First-principles data

| Formula | Symmetry | Theory | Result | observed |
|---|---|---|---|---|
| orthopyroxene manganese metagermanate | - | optB86b-vdW | volume per atom 12.2 Å³ per atom | volume = 12.07 Å³/atom (diffraction) |
| dithallium oxide (Tl<sub>2</sub>O) | R-3m, rhombohedral | PBE0 | formation energy from the elements -0.51 eV atom⁻¹ | formation enthalpy = -179 kJ/mol (anti-CdCl2 type) |
| orthorhombic gadolinium manganite | - | BLYP | longitudinal sound velocity 5.01 km/s; shear-wave speed 2.82 km/s; T<sub>D</sub> 396 K | Debye temperature = 474 K (calorimetric, approximate, from low-temperature specific heat) |
| red bronze KMo<sub>3</sub>O<sub>9</sub> | - | LAK | total magnetic moment per atom 0.00 Bohr magnetons per atom | - |
| Ba2EuSbO6 | Fm-3m | PBE+D3 | total magnetic moment per atom 0.60 Bohr magnetons per atom | - |
| NbNi3 | Pmmn | rVV10 | volume per atom 12.6 Å³ per atom | volume = 12.32 Å³/atom (diffraction) |
| stannite-type CZGeSe | - | HSE06 | theoretical direct band gap 0.88 eV | Cu2ZnGeSe4 (I-4): band gap = 1.38 eV (powder, diffuse reflectance) |
| hexagonal trisodium antimonide | - | optB88-vdW | unit-cell parameter a 5.323 Å; c lattice constant 9.458 Å | a = 5.366 Å |